| compound | space group | case | functional | remark | result | experimental value |
|---|---|---|---|---|---|---|
| Ca2Ni6Cu3Ag | Imm2 | +1.5% uniaxial strain parallel to [001] | DFT (r2SCAN) | - | lattice constant a 4.932 Å; lattice constant b 8.065 Å; lattice constant c 8.718 Å; density 7.000 g/cm³; mean distance to the nearest neighbour 2.500 Å; shortest distance from Ca to its first shell of neighbours 2.824 Å | - |
| RbPrSe2 | R-3m | at 1 GPa | DFT-PBEsol | - | lattice constant a 4.266 Å; lattice constant c 23.35 Å; density 5.201 g/cm³; mean distance to the nearest neighbour 3.037 Å; shortest distance from Se to its first shell of neighbours 2.922 Å; longest distance from Se to its first shell of neighbours 2.922 Å | RbPrSe2 (R-3m) at ambient pressure: a = 4.352, c = 23.655 Å (153 K, diffraction) |
| Sc4SSe5 | C2/m | +2.4% uniaxial strain parallel to [100] | DFT (r2SCAN) | - | lattice constant a 17.03 Å; lattice constant b 3.807 Å; lattice constant c 7.694 Å; density 4.174 g/cm³; mean distance to the nearest neighbour 2.643 Å; shortest distance from Sc to its first shell of neighbours 2.585 Å | - |
| C8H6N2O2Te4 | P-1 | biaxially strained by +3% in the (010) plane | r2SCAN+D3(BJ) | - | lattice constant a 4.370 Å; lattice constant b 6.706 Å; lattice constant c 11.89 Å; density 3.346 g/cm³; mean distance to the nearest neighbour 1.362 Å; shortest distance from Te to its first shell of neighbours 2.035 Å | - |
| Ag2TeBr6 | R-3 | R3 ordered phase, 67% dissimilar pairs | r2SCAN+D3(BJ) | - | lattice constant a 7.020 Å; lattice constant c 18.44 Å; density 5.207 g/cm³; mean distance to the nearest neighbour 2.750 Å | - |
| BaZrN2 | P4/nmm | +3% uniaxial strain along [001] | hybrid DFT (HSE06) | - | lattice constant a 4.118 Å; lattice constant c 8.656 Å; density 5.805 g/cm³; mean distance to the nearest neighbour 2.265 Å; shortest distance from N to its first shell of neighbours 2.001 Å; longest distance from N to its first shell of neighbours 2.196 Å | unstrained BaZrN2 (P4/nmm): a = 4.161, c = 8.392 Å (powder, diffraction) |
| Hf4Fe3Rh | Pmmm | - | DFT-PBEsol | - | lattice constant a 3.138 Å; lattice constant b 4.437 Å; lattice constant c 8.810 Å; density 13.33 g/cm³; mean distance to the nearest neighbour 2.681 Å | - |
| MgAu5Zn2 | I4/mmm | - | DFT-PBEsol | doubtful | lattice constant a 4.186 Å; lattice constant c 14.71 Å | - |